Computed values

compound; symmetry; system; method; remark; result; observed
PdNiSn2; #26; ε_[010] = +1.5%, uniaxial; PET-OMat-S (machine-learned potential); -; "E_strain 0.577 meV/atom; uniaxial stress (tension positive) 0.644 GPa"; -
HfNb5N6; #12; -; SevenNet-0 (machine-learned potential); -; "GH 113.1 GPa; Young's modulus (Voigt–Reuss–Hill average) 301.7 GPa"; -
NbTi; #65; -; DFT-PBEsol; -; cell volume per atom 16.9 Å^3/atom; -
Zn4PtSeTe4; #99; -; MS2; -; calculated Eg 0.00 eV; -
NbN; Fm-3m; -; LAK; doubtful: it includes the strain energy of another functional's geometry; formation energy -1.01 eV atom⁻¹; NbN (hexagonal): formation enthalpy = -55.9 kcal/mol (298 K)
rutile GeO2; #136; -; HSE06+D3(BJ); -; calculated Eg 3.06 eV; band gap = 4.68 eV (rutile, 10 K, optical absorption)
GaP; -; biaxial ε∥ = +0.8%, (001) plane; HSE06@PBE; -; calculated Eg 2.17 eV; unstrained GaP (F-43m): band gap = 2.24 eV (300 K)
V2Ru21B6; #225; -; DFT-PBE; -; cell volume per atom 12.3 Å^3/atom; -
ordered Mg0.75Zn0.25O; #166; biaxial ε∥ = -1.5%, (10-10) plane; rigid-ion Morse (force field); -; "E_strain 4.825 meV/atom; half-trace of the in-plane stress tensor (compression negative) -5.612 GPa"; -
CrSiTe3; -; two-dimensional crystal, +3% equibiaxial in-plane strain; DFT (LDA); -; E_vac − E_CBM 4.86 eV; -
ScGa2AlS6; #146; -; DFT-PBE; -; effective mass of electrons 0.53 m₀; -
NbSn2SSe5; -; two-dimensional crystal, -2% equibiaxial in-plane strain; DFT-PBE; -; "⟨dNN⟩ 2.597 Å; geometric thickness (center to center of the outermost atoms) 3.447 Å; smallest first-neighbour distance of sulfur 2.582 Å; maximum first-shell bond length around sulfur 2.617 Å"; -
ordered GaP0.5As0.5; #8; biaxial ε∥ = -2%, (100) plane; HSE06@PBE; -; calculated Eg 1.70 eV; unstrained GaP0.5As0.5 (alloy, F-43m): band gap = 2.05 eV
ordered Mg0.4Zn0.6O; #160; biaxial ε∥ = -1%, (10-10) plane; MACE-MPA-0 (machine-learned potential); -; cell volume per atom 12.2 Å^3/atom; -
ordered Fe2As0.5P0.5; #99; under biaxial strain of +2.4% in the (001) plane, other dimensions fixed; DFT-PBEsol; doubtful; E_strain 14.41 meV/atom; -
ordered Hf0.5Ti1.5N; #38; ε_[010] = +0.5%, uniaxial; DFT-PBEsol; -; "electronic DOS in a window of about ±0.2 eV centered on the Fermi energy 0.475 states/eV per atom; E_strain 0.300 meV/atom; uniaxial stress (tension positive) 1.752 GPa"; -